crystal  space group  system  method  volume per atom [Å^3/atom]  expt.
ordered PdNiSi₀.₅Ge₁.₅  Pm  -  DFT (PBEsol)  14.2  -
Al₂PbSnO₆  P4/mmm  -  DFT (PBEsol)  13.6  -
W₂MoO₉  Cmmm  ε_biax = +1% in the (001) plane  PET-MAD-S 1.6 (machine-learned potential)  15.2  -
Au (gold)  Fm3̄m  -  DFT (PBE)  18.0  volume 16.88 Å³/atom (293 K, diffraction)